According to r²SCAN+rVV10, Nb₃F₇ (space group I4/mmm) has a ρ of 4.97 g/cm³, an energy above the lowest-energy combination of other phases of 61 meV/atom and a cohesive energy of 5.57 eV atom⁻¹. According to r2SCAN, HfLi₂N₂ (space group P3̄m1) has a ρ of 7.41 g/cm³ and a cohesive energy of 5.18 eV atom⁻¹. According to r2SCAN, Ti₅N₄ (space group P1̄) has a total magnetic moment per atom of 0.0 μ_B/atom. According to r²SCAN+rVV10, CoSn-type PbRh has a bulk modulus of 132 GPa. According to a learned potential (on structures that it relaxed and DFT didn't), calcium peroxide (CaO₂) (space group C2/c) (ion: H, by: interstitial, directions: 3) has an E_m (H_i, 3D, MLIP) of 0.21 eV. At the r²SCAN+rVV10 level, Bi₂Ge₂S₅ (space group P3̄m1) shows a ΔH_f of -0.3 eV atom⁻¹. According to an estimate of Ce³⁺'s light (PBEsol ΔSCF and a learned potential's force constants, scaled to measurement), SrBaCs₂Br₆ (space group P2₁/c) has an est. Ce(III) 5d-to-4f transition energy in emission of 3.56 eV. At the r2SCAN level, CoLaGe₂(131) surface (space group Cmcm) shows an E_surf of 1.1 J/m2. At the r2SCAN level, Mn₄Mg₂₁Ca₃O₃₂(110) surface (space group Cmmm) shows an E_surf of 1.0 J/m2. According to HSE06, lithium perrhenate (LiReO₄) (space group I4₁cd) has a computed minimum direct band gap of 5.85 eV. According to PBEsol, VNb₂O₃ (space group P4/mmm) (remark: the magnetic order is undecided) has a highest magnetic moment on any atom of 0.23 Bohr magnetons, a spontaneous magnetization of 0.05 T, an absolute value of the spin polarization at E_F of 12 % and a magnetic energy difference ΔE = E_other − E_FM (lowest-energy other order) of 1 meV per magnetic atom. At the PBEsol level, AlGa₂Cu₆(101̄1) surface (space group P6̄2m) shows an E_surf of 1.2 J/m2. At the r2SCAN level, ZnRh₂MnSb (space group P4/nmm) (remark: the magnetic order is undecided) shows a total magnetic moment per atom of 0.9 μ_B/atom. According to r2SCAN, Al₅In₂N₄ (space group R3m) has a mean atomic volume of 14 A^3/atom. At the r²SCAN+rVV10 level, PtK₂Te₃(010) surface (space group C2/m) (remark: may be polar) shows an E_surf of 0.3 J/m2. At the r2SCAN level, CdSmRaPSe₂ (space group Cmcm) (remark: 4f moments left out) shows a total magnetic moment per atom of 0.0 μ_B/atom.